DFT results

Calculations on MgPd6In (P4/mmm) with HSE06 hybrid DFT (remark: doubtful: the k-mesh, or the interpolation on it, may be too coarse) yield a density of states within about 0.2 eV of the Fermi level of 0.617 states/eV per atom, a shear modulus (Hill average) of 22.59 GPa, a Young's modulus (Hill average) of 64.33 GPa, an elastic constant C11 of 151.2 GPa, an elastic constant C12 of 149.4 GPa and an elastic constant C13 of 128.9 GPa. With r2SCAN meta-GGA, we obtain for BeCu2SiSe4 (Amm2) a density of states within about 0.4 eV of the Fermi level of 0.153 states/eV per atom and an energy relative to the I-42m order of 41.93 meV/atom. With r2SCAN meta-GGA, we obtain for AsNO (Cc) (on the lattice of PNO) a hole mass (harmonic mean over directions) of 1.462 m_e, a shear modulus (Hill average) of 20.26 GPa, a Young's modulus (Hill average) of 55.93 GPa, a Poisson's ratio (Hill average) of 0.380 and a longitudinal speed of sound in a polycrystal of 4.752 km/s. As measured, unstrained Sr2Ta2O7 (Cmcm) has a band gap of 4.6 eV. With HSE06 hybrid DFT, we obtain for Sr2Ta2O7 (strontium pyrotantalate) (Cmc21) (-1.5% uniaxial strain along [010]) a theoretical band gap of 4.5 eV. With HSE06 hybrid DFT, we obtain for HfFePd6 (P4/mmm) (on the lattice of HfTiPd6) a theoretical band gap of 0.0 eV. With HSE06 hybrid DFT, we obtain for TaFeNi2 (P4/mmm) (remark: doubtful: the cell isn't fully relaxed) a density of states within about 0.2 eV of the Fermi level of 0.291 states/eV per atom, a spin polarisation near the Fermi level of -79.73 %, an elastic constant C11 of 49.30 GPa, an elastic constant C12 of -26.40 GPa, an elastic constant C13 of 291.5 GPa and an elastic constant C33 of 216.5 GPa. With GAM, we obtain for C12H16Cl2AuN4O2 (P-1) (-0.8% biaxial strain in the (001) plane) (remark: doubtful: the average over energy may be far from the value at the Fermi level itself, and can even change the other way) a density of states within about 0.4 eV of the Fermi level of 0.074 states/eV per atom. With PET-OMAD-S (machine-learned potential), we obtain for In4PSb3 (I-42m) a shear modulus (Hill average) of 21.01 GPa, a Young's modulus (Hill average) of 54.89 GPa, an elastic constant C11 of 65.63 GPa, an elastic constant C12 of 38.11 GPa, an elastic constant C13 of 38.07 GPa and an elastic constant C33 of 64.34 GPa. With r2SCAN meta-GGA, we obtain for TaMnGe (P-62m) (remark: doubtful: it includes the strain energy of another functional's geometry) a formation energy of -0.3 eV per atom. With MACE-MPA-0 (machine-learned potential), we obtain for BiGaMg2O6 (R3) a volume of 11 Å³ per atom. Calculations on STe5Zr4 (C2/m) (+1.5% biaxial strain in the (010) plane) with DFT (PBEsol) (remark: doubtful) yield a density of states within about 0.2 eV of the Fermi level of 0.358 states/eV per atom. Calculations on Ca2N2Ni (I4/mmm) (+3.6% shear strain between [001] and [110]) with DFT (PBEsol) (remark: doubtful: it relaxed to a cell whose proportions differ from the given one's by over 8%) yield a magnetic moment of 0.0 μB per atom. Calculations on orthorhombic Al6Mn (-0.8% uniaxial strain along [010]) with HSE06 hybrid DFT yield a density of states within about 0.4 eV of the Fermi level of 0.211 states/eV per atom, an energy relative to the unstrained cell of 0.594 meV/atom and a uniaxial stress, positive in tension of -1.570 GPa. With LAK, we obtain for Cd3HgS3Se (P4/mmm) a theoretical band gap of 0.0 eV. With vdW-DF-cx, we obtain for NaCa2Ga4 (Immm) (-2.25% biaxial strain in the (100) plane) a density of states within about 0.2 eV of the Fermi level of 0.525 states/eV per atom. Calculations on Au6La2Tl (P-3m1) with DFT-LDA yield a density of states within about 0.2 eV of the Fermi level of 0.437 states/eV per atom. With HSE06 hybrid DFT, we obtain for AuK3Sn4 (Pmmn) (at 2 GPa) a longest distance from Sn to its first shell of neighbours of 3.127 Å and a change in volume of -9.931 %. Calculations on Ag2Cl6KP (R3) with r2SCAN+D3(BJ) yield a density of 2.717 g/cm³, a mean distance to the nearest neighbour of 2.368 Å, a lattice constant a of 7.271 Å and a mean distance from the K site to its 3 nearest neighbours of 2.989 Å. With HSE06 hybrid DFT, we obtain for Se3Sr2 (P-1) a theoretical band gap of 1.9 eV. With DFT (PBEsol), we obtain for AlFe3Pt12 (P4/mmm) (+1.5% biaxial strain in the (001) plane) a density of states within about 0.4 eV of the Fermi level of 0.855 states/eV per atom, a spin polarisation near the Fermi level of -4.98 %, a largest spin moment on one atom of 3.343 μB, an energy relative to the unstrained cell of 5.976 meV/atom and a mean in-plane stress, positive in tension of 4.123 GPa. Calculations on WCl3Br (C2/m) (at 0.5 GPa) with r2SCAN+D3(BJ) yield a longest distance from Br to its first shell of neighbours of 2.652 Å and a change in volume of -2.524 %. In the lab, ZrSi (Cmcm) shows a volume of 17.49 Å³/atom (diffraction). With r2SCAN+D3(BJ), we obtain for beta-zirconium monosilicide (Cmcm) a volume of 17 Å³ per atom. Experiment gives C22H19NOSe (P1) at ambient pressure a volume of 10.32 Å³/atom (100 K, diffraction). With r2SCAN+D3(BJ), we obtain for C22H19NOSe (P1) (at 2 GPa) a volume of 9 Å³ per atom. With TPSSh, we obtain for NaAg3HfS4 (Imm2) a theoretical band gap of 2.2 eV.